Calculated properties

| crystal | symmetry | theory | average volume per atom [Å³ per atom] | experiment |
|---|---|---|---|---|
| CdZnSn2Sb4 | P21 | r2SCAN+rVV10 | 28 | - |
| TlPb2BiO4 | Cmm2 | r2SCAN+rVV10 | 20 | - |
| RuTa2O7 | Pmmm | r2SCAN+rVV10 | 13 | - |
| InTi2RuO5 | C2/m | r2SCAN+U | 12 | - |
| ZnNi2GeO5 | C2 | r2SCAN+U | 10 | - |
| MgSc2TaS6 | C2/m | r2SCAN+rVV10 | 20 | - |
| Cr6Se2S7 | Cc | r2SCAN+rVV10 | 18 | - |
| HfSbSiSe6 | P-1 | r2SCAN+rVV10 | 28 | - |
| SrLaFeTiBN3 | P4/nmm | DFT-PBEsol | 13 | - |
| K2Te | Fddd | DFT-r2SCAN | 38 | K2Te (Fm-3m): volume 46.50 Å³/atom (diffraction) |
| Cu4Mg3Fe2Al8Te20 | I-42m | DFT-r2SCAN | 30 | - |
| perovskite GdScO3 | - | DFT-r2SCAN | 13 | volume 12.47 Å³/atom (diffraction) |
| 1T-PdTe2 | - | DFT-PBEsol | 24 | volume 23.90 Å³/atom (113 K, diffraction) |
| Fe2Ga3Al5 | P4/mmm | DFT-r2SCAN | 16 | - |
| LiBe4N3 | Cmcm | DFT-r2SCAN | 8 | - |
| PaMo3O10 | P6mm | r2SCAN+U | 13 | - |